Task: estimate the phonons alone in r²SCAN, at 300 K result for HoIn3 (space group Pm-3m).
Answer: electron λ_mfp (300 K, r2SCAN, any SOC correction applied) 10.0 nm and ρ_ph(300 K) from r2SCAN with any SOC correction 12.75 micro-ohm cm

Q: What does r²SCAN give for β-Cu2V2O7?
A: The modulus of elasticity in shear is 30 GPa and the Young's modulus of elasticity is 81 GPa.

Q: What does r²SCAN give for DyCo3Si2 (space group P6/mmm) (remark: 4f moments left out)?
A: The net magnetic moment μ is 0.00 μ_B/atom.

Q: What does r²SCAN give for monoclinic CaGa2As2(210) (space group P2/m)?
A: The ionization energy is 4.01 eV.

Q: What does HSE06 with independent particles, at long wavelengths give for alpha-Ga2O3 (wavelength: 589)?
A: The zero-frequency refractive index n(0) from HSE06 bands in the IPA is 1.89 and the static-limit birefringence Δn(0) at the HSE06 independent-particle level is 0.025.
When Ga2O3 (R-3c) is measured, the refractive index is 2.01 (film, 269 nm, at 633 nm, spectroscopic ellipsometry).

Q: What does G0W0 from r²SCAN (with r²SCAN's spin-orbit coupling added) give for monoclinic Bi2MgO4 (space group C2/m)?
A: The calculated minimum direct band gap (G0W0+SOC) is 4.01 eV and the calculated difference between the direct and fundamental band gaps (G0W0+SOC) is 0.50 eV.

Q: What does r²SCAN give for orthorhombic BaZnTe2O7 (space group Ama2)?
A: The modulus of elasticity in shear is 43 GPa and the Young's modulus of elasticity is 112 GPa.

Q: What does r²SCAN give for orthorhombic ZrNb2C2 (space group Immm)?
A: The electrical resistivity due to phonon scattering at 300 K in the direction of highest conductivity, calculated with r²SCAN is 12.03 micro-ohm cm.

Task: estimate the r²SCAN result for trigonal NaCaBiF6 (space group P3).
Answer: ΔE_f -3.26 eV per atom

Q: What does Boltzmann equation in the hybrid HSE06 give for monoclinic Mg2ZnTe3 (space group Cc)?
A: The κ_ph anisotropy ratio (max/min, 300 K, HSE06-BTE) is 1.13, the lattice thermal conductivity along the least conductive direction at 300 K (BTE, HSE06) is 10.09 W m-1 K-1, the mean relative phonon linewidth at 300 K (BTE, HSE06) is 0.93 %, the orientationally averaged κ_ph at T = 300 K from the BTE with HSE06 force constants is 10.62 W m-1 K-1 and the orientation-averaged phonon thermal conductivity at 300 K for a crystallite size of 20 nm, calculated with the HSE06 hybrid functional is 1.98 W m-1 K-1.

Q: What does r²SCAN+D4 give for trigonal HgAs2 (space group P-3m1)?
A: The average volume per atom is 27.4 Å³ per atom.

Q: What does r²SCAN give for Y3Ge5 (space group Fdd2)?
A: The ΔE_f is -0.77 eV per atom.

Q: What does r²SCAN give for orthorhombic CoNi2B (space group Pnma)?
A: The bulk modulus is 239 GPa.

Task: estimate the r²SCAN result for monoclinic Hf5TaC4 (space group C2/m).
Answer: D_calc 12.90 g/cm³, ΔE vs. competing phases 102 meV/atom, cohesive energy per atom 7.84 eV per atom and D(E_F) 0.50 per eV per atom

Q: What does Boltzmann equation in r²SCAN give for CaGeO3 wollastonite?
A: The fractional contribution of intermode tunnelling to κ_ph at T = 300 K from the phonon Boltzmann equation in r2SCAN is 21.67 %, the ratio of largest to smallest principal lattice thermal conductivity at 300 K from the phonon Boltzmann equation at the r²SCAN level is 1.38, the r2SCAN BTE phonon thermal conductivity κ_ph in the direction of poorest heat conduction at 300 K is 2.23 W m-1 K-1, the average phonon linewidth-to-frequency ratio at 300 K from the Boltzmann transport equation with r2SCAN is 4.11 % and the lattice thermal conductivity (κ_xx + κ_yy + κ_zz)/3 at 300 K in r2SCAN is 2.68 W m-1 K-1.

Q: What does r²SCAN give for monoclinic Li4Ca3Ge2N6 (space group C2/m)?
A: The D_calc is 3.53 g/cm³, the ΔE vs. competing phases is -4 meV/atom and the cohesive energy per atom is 4.07 eV per atom.